First-principles data

Task: estimate the mTASK result for KSi$_{2}$P$_{3}$ in C2/c (r2SCAN-optimized structure).
Answer: calculated least direct gap 1.95 eV

Task: estimate the DD-RSH-CAM with spin-orbit coupling result for B3 BeSe (r2SCAN-optimized structure).
Answer: calculated least direct gap 5.81 eV
Experiment gives it a smallest direct gap of 5.5 eV (zincblende, direct gap at zone centre).

Task: estimate the hybrid DFT (HSE06) result for TlCl in Pm-3m.
Answer: calculated least direct gap 2.94 eV
As measured, it has a smallest direct gap of 3.42 eV.

Task: estimate the hybrid DFT (HSE06) result for monoclinic CuBa2TeO6 in C2/m, monoclinic.
Answer: calculated least direct gap 3.61 eV

Task: estimate the hybrid DFT (HSE06) result for Pb$_{2}$VO$_{2}$(SeO$_{3}$)$_{2}$Cl in P2$_{1}$.
Answer: calculated least direct gap 2.87 eV

Q: What does optB86b-vdW give for 3R-ZrCl$_{2}$ in R3m?
A: The calculated least direct gap is 1.49 eV.

Q: What does HSE06 with spin-orbit coupling give for RbAg$_{2}$SbS$_{4}$ in P3$_{2}$21 (geometry: r2SCAN-rVV10)?
A: The calculated least direct gap is 1.84 eV.

Task: estimate the G₀W₀@PBE result for defect chalcopyrite CdIn2Te4 in I-4 (on the r2SCAN+rVV10 structure).
Answer: calculated least direct gap 1.65 eV
In the lab, CdIn2Te4 (I-4) shows a smallest direct gap of 1.25 eV.

Task: estimate the PBE0 result for rock-salt PbTe.
Answer: calculated least direct gap 1.72 eV
In experiments on PbTe (Fm-3m), the smallest direct gap is 0.32 eV (rocksalt, 300 K, direct).

Q: What does PBE0 give for ZnWO4 in P2/c?
A: The calculated least direct gap is 5.31 eV.

Q: What does hybrid DFT (HSE06) give for BeAl$_{2}$O$_{4}$ in Pnma?
A: The calculated least direct gap is 8.38 eV.
Experiment gives it a band gap of 9.0 eV (approximate value).

Q: What does DFT-PBE give for alpha-V2O5 in Pmmn?
A: The calculated least direct gap is 2.35 eV.
Measurements on it find a smallest direct gap of 2.3 eV (powder, diffuse reflectance).

Q: What does r²SCANh give for perovskite KZnF3 in Pm-3m?
A: The calculated least direct gap is 7.79 eV.

Q: What does vdW-DF3-opt2 give for KTP-type RbTiO(PO$_{4}$)?
A: The calculated least direct gap is 3.14 eV.
When it is measured, the optical gap is 3.44 eV (along a, polarized transmission).

Q: What does r²SCAN0 give for Ba$_{3}$Er$_{2}$P$_{4}$S$_{16}$ in Pbcn (r2SCAN-optimized structure) (remark: 4f levels left out)?
A: The calculated least direct gap is 4.37 eV.

Q: What does DD-RSH-CAM with spin-orbit coupling give for sulvanite Cu$_{3}$NbSe$_{4}$ (r2SCAN-optimized structure)?
A: The calculated least direct gap is 3.14 eV.
Experiment gives it a smallest direct gap of 2.45 eV (powder, optical absorption).

Q: What does GLLB-SC give for defect chalcopyrite ZnGa$_{2}$S$_{4}$ in I-4 (r2SCAN-optimized structure)?
A: The calculated least direct gap is 3.98 eV.

Task: estimate the HISS result for tetragonal CsAuCl$_{3}$ perovskite in I4/mmm (geometry: r2SCAN-rVV10).
Answer: calculated least direct gap 1.29 eV

Q: What does G₀W₀@r²SCAN give for β-RuP4 in P-1 (on the r2SCAN structure)?
A: The calculated least direct gap is 1.81 eV.
When it is measured, the band gap is 0.64 eV (h, triclinic, powder, 400 to 550 K, thermal gap, twice the resistivity activation energy, resistivity vs temperature).

Q: What does MS2 give for Cd$_{4}$P$_{2}$I$_{3}$ in Pbca?
A: The calculated least direct gap is 1.88 eV.

Task: estimate the r²SCANh result for TlTiO(PO4) in Pna21.
Answer: calculated least direct gap 3.83 eV

Task: estimate the r²SCAN+D4 result for K$_{2}$Mn(SO$_{4}$)$_{2}$·2H$_{2}$O in P-1.
Answer: calculated least direct gap 4.03 eV

Task: estimate the CAM-B3LYP result for Ruddlesden-Popper Ba$_{3}$Zr$_{2}$S$_{7}$ in P4$_{2}$/mnm (geometry: r2SCAN-rVV10).
Answer: calculated least direct gap 4.32 eV
In experiments on Ba3Zr2S7 (P42/mnm), the band gap is 1.28 eV (single crystal, 295 K, photoluminescence peak).

Q: What does r²SCAN0 give for RbAuI$_{3}$ in C2/m?
A: The calculated least direct gap is 2.47 eV.

Q: What does B3LYP give for CuSCN in Pbca (r2SCAN-optimized structure)?
A: The calculated least direct gap is 4.08 eV.
Measurements on CuSCN (rhombohedral beta-CuSCN, R3m) find a smallest direct gap of 3.84 eV (film, UV-vis absorption).

Q: What does r²SCAN0 give for CdCl2-type NiI$_{2}$ in R-3m?
A: The calculated least direct gap is 3.98 eV.
Experimentally, NiI2 (P-3m1) has a band gap of 2.3 eV (film, 1 layer, scanning tunnelling spectroscopy).

Task: estimate the HSE06, corrected for spin-orbit coupling result for ScSI in Pmmn.
Answer: calculated least direct gap 2.77 eV

Q: What does hybrid DFT (HSE06) give for CaSiN$_{2}$ in Pbca?
A: The calculated least direct gap is 4.76 eV.
Experimentally, it has an optical gap of 4.5 eV (at an unstated temperature, by diffuse reflectance).

Q: What does DFT (r2SCAN) give for Cu3Mg(OH)6Cl2 in P-3m1?
A: The calculated least direct gap is 1.54 eV.

Task: estimate the B3LYP result for monoclinic LaPO$_{4}$.
Answer: calculated least direct gap 7.57 eV
Experiment gives it a band gap of 8.7 eV.

Q: What does LAK give for ferberite (FeWO$_{4}$) in P2/c?
A: The calculated least direct gap is 0.84 eV.

Q: What does HSE06+D3 give for Cs2Hg6S7 in P42nm?
A: The calculated least direct gap is 1.55 eV.
Experiment gives it a band gap of 1.63 eV (tetragonal).